Calculated properties

| compound | symmetry | case | theory | volume [Å³/atom] | measured |
|---|---|---|---|---|---|
| Bi2 Cl8 S2 Zn3 | C2/m | - | PET-OMAD-S+D3(BJ) (machine-learned potential) | 22 | - |
| Al2 Co1 Pt1 | P4/mmm | -1% biaxial strain parallel to (001) | CHGNet 0.3.0 (machine-learned potential) | 13 | - |
| BN | F-43m | at 4.5 GPa | PBE | 6 | BN (F-43m) at ambient pressure: volume = 5.91 Å³/atom (diffraction) |
| ordered PbSe0.5S0.5 | P4/mmm | - | PET-OMat-S (machine-learned potential) | 29 | - |
| lithium niobate-type ZnGeO3 | - | -1% biaxial strain parallel to (10-10) | PBE | 10 | - |
| Cl8 S2 Sb2 Zn3 | C2/m | - | PBEsol | 23 | - |
| ordered W0.5Mo0.5 | Cmmm | -3.6% biaxial strain parallel to (001) | EAM (force field) | 15 | - |
| Zr3Ta5C8 | R-3m | +1.6% uniaxial strain along [0001] | PBEsol | 12 | - |
| In3Ga3AlSb7 | R3m | - | LAK | 34 | - |
| ordered Mg0.5Zn0.5O | Cm | ε_[100] = -0.75%, uniaxial | LDA | 12 | - |
| Ga1 N3 Sc2 | I4/mmm | ε_[001] = -1.2%, uniaxial | PET-OMat-S (machine-learned potential) | 11 | - |
| Co1 Fe1 Mn1 Pt1 | P4mm | - | CHGNet 0.3.0 (machine-learned potential) | 13 | - |